HfSiO4 (space group I41md), at 15 GPa by PET-OMAD-S+D3(BJ) (machine-learned potential) => cell volume per atom 9.4 Å³ per atom [experiment: HfSiO4 (I41/amd) at ambient pressure: volume 10.73 Å³/atom (diffraction)]
rhombohedral ScCuO$_{2}$, uniaxially strained by +1.2% along [0001] by rigid-ion Morse (force field) => cell volume per atom 12.8 Å³ per atom [experiment: unstrained ScCuO2 (R-3m): volume 12.75 Å³/atom (diffraction)]
low quartz (SiO$_{2}$), uniaxially strained by +3% along [1$\bar{1}$00] by non-SCC DFTB (tight binding) => cell volume per atom 12.6 Å³ per atom [experiment: unstrained SiO2 (P3221): volume 12.55 Å³/atom (diffraction)]
trigonal InAlPAs (space group P3m1), -1.6% (0001) biaxial strain by DFT-PBE => cell volume per atom 24.3 Å³ per atom
tetragonal Zr$_{2}$GeSiO$_{8}$ (space group I$\bar{4}$) by DFT (LDA) => cell volume per atom 9.9 Å³ per atom
rhombohedral ZrMoCSi (space group R3m) by DFT-PBEsol => cell volume per atom 14.2 Å³ per atom
orthorhombic HfZr$_{3}$O$_{8}$ (space group Amm2), uniaxially strained by -1.5% along [001] by DFT-PBE => cell volume per atom 11.3 Å³ per atom
antifluorite Li$_{2}$Se by RPBE+D3 => cell volume per atom 17.3 Å³ per atom [experiment: volume 18.05 Å³/atom (diffraction)]
ScInO3 (space group R32), -4.5% biaxial strain in the (0001) plane by DFT-PBE => cell volume per atom 12.0 Å³ per atom
trigonal BeZn$_{3}$S$_{4}$ (space group P3m1), +2% (11$\bar{2}$0) biaxial strain by PET-OMat-S (machine-learned potential) => cell volume per atom 19.3 Å³ per atom
Li2BrCl (space group P4/mmm) by DFT-r2SCAN => cell volume per atom 18.4 Å³ per atom
orthorhombic PbSiGe$_{2}$ (space group Pmm2) by PET-MAD-S 1.6 (machine-learned potential) => cell volume per atom 26.6 Å³ per atom
In7AlP7As (space group Pm) by PET-OMat-S (machine-learned potential) => cell volume per atom 26.0 Å³ per atom
tetragonal KLi$_{2}$CuO$_{2}$ (space group I4mm) by MACE-MPA-0 (machine-learned potential) => cell volume per atom 13.6 Å³ per atom
tetragonal La$_{2}$AuCoSb$_{4}$ (space group P$\bar{4}$m2), +1.5% (001) biaxial strain by DFT (LDA) => cell volume per atom 24.2 Å³ per atom
monoclinic TaSi$_{3}$C$_{4}$ (space group Cm) by DFT-r2SCAN => cell volume per atom 10.8 Å³ per atom
monoclinic Mn$_{2}$ZnS$_{3}$ (space group C2/m), ordered Immm structure by DFT-PBEsol (remark: not the ground state) => cell volume per atom 15.5 Å³ per atom
monoclinic Mo$_{4}$S$_{3}$Se$_{3}$Te$_{2}$ (space group Pm) by PET-MAD-S 1.6+D3(BJ) (machine-learned potential) => cell volume per atom 20.7 Å³ per atom
rhombohedral MgZn$_{4}$S$_{3}$Se$_{2}$ (space group R3m), -0.8% (0001) biaxial strain by PET-MAD-S 1.6+D3(BJ) (machine-learned potential) => cell volume per atom 20.9 Å³ per atom
rhombohedral Co$_{3}$NiSi$_{4}$ (space group R3), -3% (0001) biaxial strain by DFT-PBEsol => cell volume per atom 10.3 Å³ per atom
hexagonal Ba$_{3}$BPO$_{7}$ (space group P6$_{3}$mc) by PET-OMAD-S (machine-learned potential) => cell volume per atom 16.0 Å³ per atom
orthorhombic Ga$_{3}$P$_{2}$As (space group Imm2) by PET-OMat-S (machine-learned potential) => cell volume per atom 21.8 Å³ per atom
Y$_{2}$CdS$_{4}$ thiospinel, under 0.5 GPa pressure by DFT (LDA) => cell volume per atom 23.8 Å³ per atom
tetragonal AgAl$_{3}$ (space group I4/mmm) by EAM (force field) => cell volume per atom 16.7 Å³ per atom
cubic Mo$_{3}$Pt (space group Pm$\bar{3}$m) by DFT-PBE => cell volume per atom 15.7 Å³ per atom [experiment: Mo3Pt (Pm-3n): volume 15.50 Å³/atom (diffraction)]
trigonal ZrSSe (space group P3m1) by DFT (LDA) => cell volume per atom 22.4 Å³ per atom
orthorhombic Cu$_{3}$Cl$_{2}$Br (space group Immm) by DFT-PBE => cell volume per atom 17.9 Å³ per atom
Rb5AgTe3 (space group P-62m), at 1 GPa by DFT (LDA) => cell volume per atom 40.2 Å³ per atom
monoclinic Ti$_{3}$NbB$_{4}$ (space group Pm) by DFT-PBE => cell volume per atom 10.9 Å³ per atom
tetragonal ZrSiTe (space group P4/nmm), uniaxially strained by -2% along [110] by PET-OMAD-S+D3(BJ) (machine-learned potential) => cell volume per atom 19.4 Å³ per atom [experiment: unstrained ZrSiTe (P4/nmm): volume 21.66 Å³/atom (295 K, diffraction)]
orthorhombic RuPd$_{2}$Ni$_{3}$Si$_{3}$ (space group Amm2) by revPBE => cell volume per atom 12.9 Å³ per atom
orthorhombic BAs (space group Fmm2) by rev-vdW-DF2 => cell volume per atom 18.8 Å³ per atom [experiment: BAs (F-43m): volume 13.63 Å³/atom (diffraction)]